VZrTa₂N₄ (P4mm) by DFT-r2SCAN (remark: not the ground state; doubtful) → volume 10.6 Å³/atom
ZnHgCd₂Te₄ (Pmm2) by N12 → volume 33.1 Å³/atom
CrLi8 (I4/mmm) by DFT-HSE06 → formation energy 0.06 eV/atom
Ti₂Pr₂O₅S₂ (I4/mmm) by DFT-HSE06 → net magnetic moment 0.36 μB/atom
InAlO₃ (P6₃/mmc) by DFT-PBEsol (remark: without LO-TO splitting) → highest zone-center phonon frequency 757 cm-1
barium carbonate (R3m), +0.5% biaxial strain in the (0001) plane by r²SCAN+rVV10 (remark: doubtful: it relaxed to a cell whose proportions differ from the given one's by over 8%) → volume 14.3 Å³/atom; vs experimental value: unstrained BaCO3 (Pnma): volume = 15.19 Å³/atom (diffraction)
K2TlAsCl6 (R3), +1.6% biaxial strain in the (11-20) plane by MACE-MPA-0 (machine-learned potential) → lowest optical phonon at the zone centre (negative if imaginary) 30.99 cm⁻¹
InTi₃ (I4/mmm), -1% uniaxial strain along [001] by DFT-r2SCAN → density of states within about 0.2 eV of the Fermi level 0.804 states/eV per atom, mean Fermi velocity 2.665 10⁵ m/s, energy relative to the unstrained cell 0.595 meV/atom, uniaxial stress, positive in tension -1.214 GPa
PtSeBr₂ (P2₁/m) by DFT (LDA) → mean electron effective mass 0.47 m_e
SrMgZn2F8 (Cmmm), +0.8% biaxial strain in the (001) plane by DFT-r2SCAN → longest distance from Zn to its first shell of neighbours 2.130 Å, strain normal to the (001) plane -0.614 %
Al4PN2Sb (P-4m2) by DFT-PBEsol → formation energy -0.54 eV/atom
AlGaIn₂P₄ (I4̄) by DFT-HSE06 (remark: doubtful: it includes the strain energy of another functional's geometry) → formation energy -0.47 eV/atom